| crystal | space group | case | functional | remark | result | experiment |
|---|---|---|---|---|---|---|
| rhombohedral yttrium monoaluminate | #155 | uniaxial strain ε = +1.2% along [1-100] | r²SCAN | - | strain energy 1.173 meV atom⁻¹; uniaxial stress (tension positive) 2.730 GPa | - |
| NbWTe4 | P-6m2 | +3% uniaxial strain along [1-100] | rev-vdW-DF2 | - | average volume per atom 26 A^3/atom | - |
| rhombohedral BaAl2SnO6 | #155 | 3 GPa | HSE06@PBE | - | theoretical bandgap energy 1.7 eV | - |
| cubic zirconium(III) nitride | #225 | constrained to the TiN lattice | PET-MAD-S 1.6 (machine-learned potential) | - | Hill shear modulus 230.3 GPa; Hill-averaged Young's modulus 616.5 GPa; elastic stiffness coefficient c11 1445 GPa; elastic stiffness coefficient c12 232.2 GPa; elastic stiffness coefficient c44 104.0 GPa; Poisson's ratio (Voigt–Reuss–Hill average) 0.339 | unstrained ZrN (NaCl type, Fm-3m): shear modulus 159 GPa; unstrained ZrN (fcc, Fm-3m): Young's modulus 510 GPa |
| wurtzite indium monoarsenide | - | - | SevenNet-0 (machine-learned potential) | without LO-TO splitting | ω_max(Γ) 189 cm^-1 | InAs (P63mc): highest zone-centre phonon 217.2 cm⁻¹ (nanostructure, 78 K, Raman scattering) |
| trigonal lanthanum yttriate | #156 | uniaxial strain ε = +0.75% along [0001] | GGA-PBEsol | - | cell parameter a 3.772 angstrom; c-axis lattice parameter 5.957 angstrom; theoretical density 6.238 g cm⁻³; mean NN distance 2.308 angstrom; shortest La–neighbor distance in the first coordination shell 2.326 angstrom; maximum distance from La to its first-shell neighbors 2.584 angstrom | - |
| monoclinic Rb2Fe3HfF12 | #12 | - | PBE+U | - | formation energy -3.2 eV/atom | - |
| monoclinic SiGe | #8 | uniaxial strain ε = -1.2% along [010] | CHGNet 0.3.0 (machine-learned potential) | - | strain energy 0.483 meV atom⁻¹; uniaxial stress (tension positive) -0.545 GPa | - |
| TaNbW2Si8 | Cmmm | Cmmm order with 100% unlike pairs | PET-OMAD-S (machine-learned potential) | - | energy per atom referenced to the Cmm2-ordered phase with 50% unlike pairs 2.909 meV atom⁻¹ | - |
| monoclinic Mo3Mn3Sn2 | #6 | - | LDA | - | cell parameter a 5.335 angstrom; unit-cell edge length b 4.283 angstrom; c-axis lattice parameter 5.385 angstrom; theoretical density 9.972 g cm⁻³; mean NN distance 2.487 angstrom; conventional unit-cell parameter β 110.9 deg | - |
| tetragonal Fe3MnPtNi | #99 | - | GGA-PBEsol | doubtful | average volume per atom 12 A^3/atom | - |
| rhombohedral NaHTa2O6 | #146 | - | vdW-DF | doubtful | hole conductivity effective mass (directional harmonic mean) 2.961 m_e | - |
| germanium(IV) selenide | - | atomically thin sheet | AM05 | doubtful: it includes the strain energy of another functional's geometry | formation energy -0.2 eV/atom | - |
| AlLuO3 | P-3m1 | - | GGA-PBEsol | - | theoretical density 7.875 g cm⁻³; mean NN distance 2.065 angstrom; cell parameter a 3.282 angstrom; c-axis lattice parameter 11.30 angstrom; average distance from the Al site to its 7 nearest neighbors 2.127 angstrom | AlLuO3 (perovskite, Pnma): density 8.34 g/cm³ (single crystal) |
| orthorhombic ZrTaNb2N4 | #25 | - | PW91 | - | theoretical bandgap energy 0.0 eV | - |
| SiO2 | Ima2 | +0.75% biaxial strain in the (100) plane | MACE-MPA-0 (machine-learned potential) | - | strain energy 0.184 meV atom⁻¹; average in-plane stress (σxx + σyy)/2 (tensile > 0) 0.212 GPa | - |
| hexagonal SrZrTe3 | #194 | - | GGA-PBEsol | - | theoretical bandgap energy 0.0 eV | - |
| anosovite-type tritantalum pentanitride | - | under biaxial strain of -3.6% in the (001) plane, other dimensions fixed | GGA-PBE | - | mean NN distance 1.954 angstrom; shortest N–neighbor distance in the first coordination shell 1.916 angstrom; maximum distance from N to its first-shell neighbors 2.210 angstrom | - |
| tetragonal Co6ZnGeC2 | #123 | under biaxial strain of +1.6% in the (001) plane, other dimensions fixed | LDA | - | mean NN distance 1.985 angstrom; shortest C–neighbor distance in the first coordination shell 1.802 angstrom; maximum distance from C to its first-shell neighbors 1.858 angstrom | - |
| monoclinic Si5GeP8 | #6 | under biaxial strain of -1.5% in the (010) plane | GGA-PBE | - | maximum distance from Ge to its first-shell neighbors 2.410 angstrom; out-of-plane strain normal to (010) 0.491 % | - |
| HfSi2C3 | P3m1 | on the lattice of TiSi2C3 | GGA-PBEsol | - | theoretical bandgap energy 0.9 eV | - |
| rutile tin(IV) oxide | #136 | under biaxial strain of -2.4% in the (110) plane | LAK | - | average volume per atom 12 A^3/atom | unstrained SnO2 (P42/mnm): volume 11.92 Å³/atom (diffraction) |
| monoclinic GaAlO3 | #12 | under +2.25% shear between [001] and [010] | LDA | - | hole conductivity effective mass (directional harmonic mean) 4.000 m_e; strain energy 0.934 meV atom⁻¹; tangential stress 1.377 GPa | - |
| tetragonal MgZnO2 | #123 | under biaxial strain of +1% in the (001) plane | GW (G₀W₀@PBE) | - | theoretical bandgap energy 2.8 eV | Mg0.5Zn0.5O (alloy): band gap 4.5 eV (film) |
| orthorhombic MoW3Te8 | #44 | uniaxial strain ε = -2.25% along [001] | rev-vdW-DF2 | - | maximum distance from Te to its first-shell neighbors 2.737 angstrom; average transverse strain 0.453 % | - |
| NiCu | Cmmm | - | vdW-DF-C09 | - | mean Fermi velocity ⟨vF⟩ 3.251 10⁵ m/s | - |
| rhombohedral GeBiSbTe4 | #160 | under biaxial strain of +1.6% in the (0001) plane | rev-vdW-DF2 | doubtful | density of states N(E) averaged over approximately EF ± 0.2 eV 0.202 states/eV per atom | - |
| orthorhombic Ga2PAs | #31 | - | PET-OMAD-S (machine-learned potential) | - | formation energy -0.4 eV/atom | - |
| HgZn2S2Se | P3m1 | - | GGA-PBEsol | - | elastic stiffness coefficient c13 45.60 GPa; elastic stiffness coefficient c33 120.9 GPa; elastic stiffness coefficient c44 21.75 GPa | - |
| monoclinic Ta2Nb4Se15 | #8 | - | SevenNet-l3i5 (machine-learned potential) | - | min. optical phonon freq. at Γ (imag. as negative) 25.38 cm^-1 | - |
| cubic Ca2NiWO6 | #225 | - | HSE | - | magnetic moment per atom 0.2 Bohr magnetons per atom | - |
| rhombohedral BaNi2P2O8 | #148 | under biaxial strain of +1.5% in the (10-10) plane, other dimensions fixed | GGA-PBEsol | - | theoretical minimum direct band gap 1.505 eV | - |